MACE-MPA-0 (machine-learned potential) predicts that trigonal AlGa2In3Sb6 in P3m1 (P3m1 order with 25% unlike pairs) has a formation energy of -0.13 eV atom⁻¹.

PBE gives tetragonal ordered Si0.5Ge0.25Sn0.25 in P-4m2 (-1.2% biaxial strain in the (001) plane) an E(ε) − E(0) of 2.695 meV per atom and a mean in-plane stress (negative in compression) of -1.461 GPa.

PBE gives monoclinic In3BN4 in Pm an average distance from the In site to its 4 nearest neighbors of 2.172 angstrom.

PBE predicts that trigonal Sn2CuAu in P-3m1 (-1.6% biaxial strain in the (10-10) plane) has a theoretical bandgap of 0.00 eV.

PBE gives monoclinic PtNbSe4 in P2/m an average DOS within approximately ±0.2 eV of the Fermi level of 0.564 states/eV per atom.

PBEsol gives TaTi3Si3Ge in Pm a density of 6.692 g/cm³, a ⟨dNN⟩ of 2.495 angstrom, an a-axis lattice constant of 5.002 angstrom, a lattice parameter b of 3.674 angstrom, a unit cell dimension c of 6.500 angstrom and a lattice angle β of the conventional cell of 90.21 °.

WC gives monoclinic Ni3PdGe4 in P2_1/m (remark: doubtful: it includes the strain energy of another functional's geometry) a formation energy of -0.38 eV atom⁻¹.

LDA predicts that monoclinic manganese thiophosphate in C2/m (+1% biaxial strain in the (001) plane) has a theoretical minimum vertical band gap of 0.551 eV. In the lab, unstrained MnPS3 (monoclinic, C2/m) shows an optical gap of 3.0 eV.

PBEsol gives cubic ordered Al0.75In0.25P in P-43m (-0.5% biaxial strain in the (001) plane) (remark: without LO-TO splitting) a highest-frequency Γ mode without LO–TO splitting of 427 1/cm.

PBE gives tetragonal Ga5CoY in P4/mmm (at 6 GPa) a volumetric strain of -5.895 %.

PET-MAD-S 1.6 (machine-learned potential) gives orthorhombic Ba2SI2 in Ibam a V/N of 44.4 Å³ per atom.

GFN1-xTB (tight binding) predicts that a sheet of molybdenum(IV) selenide (-1.5% biaxial strain in its plane) has an E(ε) − E(0) of 4.400 meV per atom and an average in-plane stress (tensile positive) of -1.482 N/m.

revPBE predicts that rhombohedral PbGeCSi in R3m (at 16 GPa) has a V/N of 16.4 Å³ per atom.

PBE gives monoclinic AlGa2As3 in Cm (remark: doubtful: it includes the strain energy of another functional's geometry) an energy per atom referenced to the Imm2 atomic arrangement of -0.588 meV per atom.

PET-OMAD-S (machine-learned potential) gives monoclinic VWTaP3 in Cm a bulk elastic modulus of 205 GPa.

PBE predicts that tetragonal lutetium orthotantalate in P-4m2 has a reciprocal of the direction-averaged inverse hole effective mass of 1.523 mₑ.

MACE-MPA-0 (machine-learned potential) gives orthorhombic Si5CGe4 in Imm2 (+1% biaxial strain in the (001) plane) an E(ε) − E(0) of 1.107 meV per atom and a mean in-plane stress (negative in compression) of 0.921 GPa.

PBE predicts that bismuthinite (bismuth trisulfide) in Pnma has a reciprocal of the direction-averaged inverse hole effective mass of 0.877 mₑ.

PET-OMat-S (machine-learned potential) gives trigonal Hf2Si4CGe5 in P3m1 a V/N of 20.1 Å³ per atom.

PBE0@PBE gives cotunnite (lead dichloride) in Pnma (+1.5% biaxial strain in the (010) plane) a theoretical minimum vertical band gap of 5.730 eV. Experiment gives unstrained PbCl2 (orthorhombic, Pnma) a band gap of 4.88 eV (298 K).

AM05 predicts that δ-WN in P-6m2 has a bulk elastic modulus of 414 GPa. As measured, it has a bulk modulus of 383 GPa.

PBEsol gives InGaZnO4 in R3m (-1.2% biaxial strain in the (0001) plane) an E(ε) − E(0) of 3.095 meV per atom and a mean in-plane stress (negative in compression) of -3.469 GPa.

PBE predicts that rhombohedral Al2YLaO6 in R32 (+2.4% biaxial strain in the (0001) plane, other dimensions held) has an E(ε) − E(0) of 17.14 meV per atom and a mean in-plane stress (negative in compression) of 10.44 GPa.

vdW-DF-cx gives rhombohedral ordered Hf0.5Ti0.5C in R-3m (-1.5% biaxial strain in the (0001) plane) an average DOS within approximately ±0.2 eV of the Fermi level of 0.148 states/eV per atom.

r2SCAN predicts that hexagonal barium zirconium selenide has an a-axis lattice constant of 7.211 angstrom, a unit cell dimension c of 6.435 angstrom, a density of 5.335 g/cm³ and a ⟨dNN⟩ of 2.868 angstrom.

PBE gives ceria (cerium(IV) oxide) (remark: doubtful: it includes the strain energy of another functional's geometry) an energy relative to anatase of -123.0 meV per atom.

RPBE gives Na3AgS2 in Ibam (-0.5% biaxial strain in the (001) plane) a reciprocal of the direction-averaged inverse hole effective mass of 1.528 mₑ, an E(ε) − E(0) of 0.182 meV per atom and a mean in-plane stress (negative in compression) of -0.238 GPa.

PBE gives tetragonal InScYN3 in I4mm (-2% biaxial strain in the (100) plane) an E(ε) − E(0) of 12.27 meV per atom and a mean in-plane stress (negative in compression) of -7.523 GPa.

PBE gives trigonal HgCd2Be2Se5 in P3m1 an a-axis lattice constant of 4.068 angstrom, a unit cell dimension c of 34.54 angstrom, a density of 5.624 g/cm³ and a ⟨dNN⟩ of 2.447 angstrom.

PET-MAD-S 1.6 (machine-learned potential) predicts that trigonal Ga2BaH2 in P-3m1 (+1.5% uniaxial strain along [0001]) has a lowest optical-branch frequency at the BZ center (negative for an imaginary mode) of 96.62 1/cm.

HSE06@PBE gives hexagonal MoSSe in P6_3mc a theoretical bandgap of 1.11 eV. When MoSSe (P3m1) is measured, the optical gap is 1.68 eV (film, 1 layer, photoluminescence).

RPBE predicts that Ruddlesden–Popper Ti2Sr3O7 in I4/mmm has a reciprocal of the direction-averaged inverse hole effective mass of 1.401 mₑ.